Calculated properties

1. Li₂Ca₂AsP (P-4m2, No. 115): r2SCAN+D3(BJ) cell volume per atom 23.1 A^3/atom
2. barium silver germanide BaAgGe (P-6m2, No. 187): LDA cell volume per atom 26.8 A^3/atom
3. radium gold indium oxide Ra₂AuInO₄ (P4/mmm, No. 123), +0.75% biaxial strain in the (110) plane: PBEsol cell volume per atom 18.9 A^3/atom
4. cesium rubidium gold chloride CsRbAuCl (F-43m, No. 216): HSE06 cell volume per atom 37.4 A^3/atom
5. KHS (P1, No. 1): r²SCAN cell volume per atom 21.5 A^3/atom
6. strontium hafnium oxide SrHfO₃ (R-3c, No. 167): r²SCAN cell volume per atom 13.6 A^3/atom
7. ordered MoS₁.₅Se₀.₅ (Imm2, No. 44): HSE06 cell volume per atom 18.8 A^3/atom
8. lanthanum gold oxide LaAuO₂ (R-3m, No. 166), +0.5% biaxial strain in the (0001) plane: MACE-MPA-0 (machine-learned potential) cell volume per atom 19.7 A^3/atom
9. zirconium selenide ZrSe (P6₃/mmc, No. 194): OFR2 cell volume per atom 19.6 A^3/atom
10. GaAlN2 (P4/nmm), at 2.5 GPa: SCAN (remark: doubtful: the cell isn't fully relaxed) cell volume per atom 8.7 A^3/atom
11. In₄AlP₃Sb₂ (Imm2, No. 44), at 4 GPa: r²SCAN cell volume per atom 26.5 A^3/atom
12. Cd4Se3Te (R-3m): PET-MAD-S 1.6 (machine-learned potential) cell volume per atom 24.2 A^3/atom
13. ordered GaTe₀.₂₅S₀.₇₅ (P3m1, No. 156), -1.5% biaxial strain in the (0001) plane: PET-MAD-S 1.6+D3(BJ) (machine-learned potential) cell volume per atom 22.9 A^3/atom
14. iridium silicide Ir₂Si₃ (P-3m1, No. 164): LDA cell volume per atom 14.4 A^3/atom
15. beta-ZrSi (Cmcm, No. 63): PBEsol cell volume per atom 17.3 A^3/atom; vs lab value: volume 17.49 Å³/atom (diffraction)
16. nickel tin oxide NiSnO₃ (R-3, No. 148), -2.25% uniaxial strain along [11-20]: PET-OMat-S (machine-learned potential) cell volume per atom 11.4 A^3/atom
17. Al₄GaP₃Se₃ (Pmm2, No. 25): r²SCAN cell volume per atom 22.5 A^3/atom
18. calcium palladium silicide Ca₂Pd₃Si (R-3m, No. 166), +1% biaxial strain in the (11-20) plane: optB88-vdW cell volume per atom 18.8 A^3/atom
19. MgZn6Se7 (R3m): PET-OMat-S (machine-learned potential) cell volume per atom 24.1 A^3/atom
20. costibite CoSbS: PBEsol cell volume per atom 16.5 A^3/atom; vs lab value: volume 17.15 Å³/atom (diffraction)
21. zincblende BP (F-43m, No. 216): r²SCAN cell volume per atom 11.7 A^3/atom; vs lab value: volume 11.68 Å³/atom (diffraction)
22. Hf2AlSiGe (Imm2): optPBE-vdW cell volume per atom 17.6 A^3/atom
23. CuGePSe (R3m): PBEsol cell volume per atom 20.1 A^3/atom
24. ferroelectric LiNbO₃, +1% biaxial strain in the (0001) plane: r²SCAN cell volume per atom 10.7 A^3/atom; vs lab value: unstrained LiNbO3 (R3c): volume 10.62 Å³/atom (293 K, diffraction)
25. intermetallic Ta₅V (P4/mmm, No. 123), -3% uniaxial strain along [110]: r²SCAN cell volume per atom 17.2 A^3/atom
26. Ga₂Al₃P₃As₂ (R3m, No. 160), +0.5% biaxial strain in the (0001) plane: GFN1-xTB (tight binding) cell volume per atom 22.2 A^3/atom
27. δ′-NbN (P6₃/mmc, No. 194), at 2.5 GPa: mBEEF cell volume per atom 10.4 A^3/atom; vs lab value: NbN (P63/mmc) at ambient pressure: volume 10.55 Å³/atom (diffraction)
28. H2HgNCl (Pmma): rVV10 cell volume per atom 15.4 A^3/atom
29. L21 Co₂FeAl, -1.5% uniaxial strain along [111]: r²SCAN cell volume per atom 11.2 A^3/atom
30. rubidium calcium zinc fluoride Rb₂CaZnF₆ (Fm-3m, No. 225): PBEsol cell volume per atom 15.5 A^3/atom
31. tin tungsten sulfide SnWS₄ (P2/m, No. 10): optB88-vdW cell volume per atom 21.9 A^3/atom
32. Mg2Hg3S4Se (R3m): HSE06 cell volume per atom 25.3 A^3/atom